GGA-PBEsol gives orthorhombic Cu$_{2}$InGaSe$_{2}$S$_{2}$ in Fmm2, #42 (-0.75% [010] uniaxial strain) (remark: without LO-TO splitting) a maximum zone-center phonon frequency (no LO-TO splitting) of 325 cm^-1.

AM05 gives orthorhombic CaMgRh$_{2}$C$_{2}$ in Fmmm, #69 an E$_{f}$ of 0.17 eV/atom.

r²SCAN+D3(BJ) gives SnVS4 in R3m (on the lattice of SnMoS4) a N(E) within ~0.2 eV of E$_{F}$ of 0.158 states/eV per atom, a spin polarization around the Fermi energy of 54.64 % and a maximum spin magnetic moment on a single atom of 1.116 μB.

r2SCAN meta-GGA predicts that rhombohedral InSiP in R3m, #160 has a hole effective mass m$_{h}$* harmonically averaged over directions of 0.240 m₀, a Hill-averaged shear modulus G$_{H}$ of 42.99 GPa, a Young's modulus E in the Hill approximation of 108.1 GPa, a stiffness matrix element C11 of 133.0 GPa and a stiffness matrix element C12 of 46.37 GPa.

GGA-PBEsol gives hexagonal MoAlB$_{4}$ in P6/mmm, #191 a stiffness matrix element C33 of 435.9 GPa, a stiffness matrix element C44 of 77.66 GPa, a Poisson's ratio (Hill) of 0.251, a polycrystalline longitudinal elastic wave velocity v$_{l}$ of 8.947 km s⁻¹, a v$_{t}$ (polycrystal) of 5.158 km s⁻¹ and a Debye temperature from elastic constants of 834.4 K.

r2SCAN meta-GGA predicts that monoclinic ZnHgSeTe in Cm, #8 has a bulk modulus of 48 GPa.

rVV10 gives alpha-CO in P213 (at 0.5 GPa) (remark: without LO-TO splitting) a maximum zone-center phonon frequency (no LO-TO splitting) of 2108 cm^-1. Experiment gives CO (P213) at ambient pressure a highest zone-centre phonon of 2139 cm⁻¹ (Raman scattering).

HSE06+D3(BJ) predicts that alpha-NSe (at 0.5 gigapascals) has a calculated smallest direct gap of 2.863 eV.

GGA-PBEsol predicts that hexagonal ScS in P-6m2, #187 has a calculated energy gap of 0.00 eV. In the lab, ScS (Fm-3m) shows a band gap of 0 eV (metallic, no gap).

GGA-PBEsol gives cubic Sr$_{2}$HfAlO$_{6}$ in Fm-3m, #225 a N(E) within ~0.2 eV of E$_{F}$ of 0.479 states/eV per atom, a Hill-averaged shear modulus G$_{H}$ of 90.74 GPa, a Young's modulus E in the Hill approximation of 229.9 GPa, a stiffness matrix element C11 of 303.4 GPa, a stiffness matrix element C12 of 95.08 GPa and a stiffness matrix element C44 of 82.74 GPa.

HSE06 hybrid DFT gives InZnF3 in Pm-3m a lattice parameter along the a axis of 4.157 Å, a density ρ of 5.482 g/cm^3 and a ⟨d$_{NN}$⟩ of 2.251 Å.

PET-OMat-S (machine-learned potential) gives β-Si$_{3}$N$_{4}$ a frequency of the lowest Γ-point optical mode (negative values denote imaginary frequencies) of 177.9 cm^-1.

vdW-DF-cx gives cubic Cs$_{2}$LiSb in F-43m, #216 an electron band mass of 0.16 m₀.

r²SCAN-L predicts that Ta3NbN4 in P-6m2 has a N(E) within ~0.2 eV of E$_{F}$ of 0.035 states/eV per atom.

r2SCAN meta-GGA predicts that tetragonal CoFePt$_{2}$ in I-4m2, #119 (remark: not the ground state) has an E$_{f}$ of -0.12 eV/atom.

DFT-LDA gives trigonal B$_{6}$As$_{5}$N in P31m, #157 (remark: doubtful: it includes the strain energy of another functional's geometry) an energy of mixing ΔE$_{mix}$ (reference states: BN and BAs, both in space group P63mc) of 199.3 meV/atom.

r2SCAN meta-GGA gives tetragonal BeCdGe$_{2}$As$_{4}$ in I-4, #82 (+2% [001] uniaxial strain) an energy difference ΔE with respect to the unstrained lattice of 2.224 meV/atom and a uniaxial stress (tension positive) of 1.605 GPa.

MACE-MPA-0+D3(BJ) (machine-learned potential) gives Cd2Hg4Se3S3 in P1 a bulk modulus of 50 GPa.

GGA-PBEsol predicts that triclinic Ga$_{4}$TeSe$_{5}$ in P1, #1 has a Γ-point frequency of the computational cell's topmost phonon branch of 269.7 cm^-1, an energy of mixing ΔE$_{mix}$ (reference states: Ga$_{2}$Se$_{3}$ and Ga$_{2}$Te$_{3}$, both in space group Cc) of 10.50 meV/atom and a hole effective mass m$_{h}$* harmonically averaged over directions of 0.202 m₀.

GGA-PBEsol gives rhombohedral Hf$_{2}$Ti$_{3}$Pt in R-3m, #166 an E$_{f}$ of -0.46 eV/atom.

HISS gives tetragonal Ta$_{3}$NbCr$_{2}$ in P4/mmm, #123 (in the Ta$_{3}$NbMo$_{2}$ lattice) a frequency of the lowest Γ-point optical mode (negative values denote imaginary frequencies) of -42.92 cm^-1.

PET-OMat-S (machine-learned potential) predicts that rhombohedral Hg$_{2}$Zn$_{3}$S$_{2}$Se$_{3}$ in R3m, #160 (in the Cd$_{2}$Zn$_{3}$S$_{2}$Se$_{3}$ lattice) has a frequency of the lowest Γ-point optical mode (negative values denote imaginary frequencies) of 21.86 cm^-1.

r2SCAN meta-GGA gives tetragonal WB in I4$_{1}$/amd, #141 (in the VB lattice) a ρ(300 K) of 8.1 uOhm cm. In the lab, unstrained WB (β, orthorhombic Bf CrB-type, Cmcm) shows a resistivity of 25 μΩ cm.

GGA-PBEsol gives tetragonal NaCuZnSnSe$_{4}$ in I-4, #82 a bulk modulus of 48 GPa.

HSEsol gives V8Rh in I4/mmm (+2.4% uniaxial strain along [001]) a calculated energy gap of 0.00 eV.

r²SCAN-L gives orthorhombic In$_{2}$BAs$_{2}$Sb in Imm2, #44 an E$_{f}$ of -0.06 eV/atom.

HSE06 hybrid DFT predicts that trigonal Al$_{3}$PAs$_{2}$ in P3m1, #156 (at 3 gigapascals) has a calculated energy gap of 2.00 eV.

RS-DDH predicts that monoclinic AgAu$_{2}$TeSe$_{3}$I in Cm, #8 (+1.5% [001] uniaxial strain) has a calculated energy gap of 1.34 eV.

rVV10 gives orthorhombic W$_{2}$TiMoTe$_{8}$ in Pmm2, #25 an E$_{f}$ of -0.14 eV/atom.

MS-PBEl predicts that WCo3Al2 in P4/mmm (-1.5% biaxial strain in the (001) plane) has a V/N of 11.6 Å³/atom.

r2SCAN meta-GGA predicts that rhombohedral LuKO$_{2}$ in R-3m, #166 has an E$_{f}$ of -2.77 eV/atom.

r2SCAN meta-GGA predicts that cubic Cu$_{3}$Ga in Pm-3m, #221 has a N(E) within ~0.4 eV of E$_{F}$ of 0.284 states/eV per atom.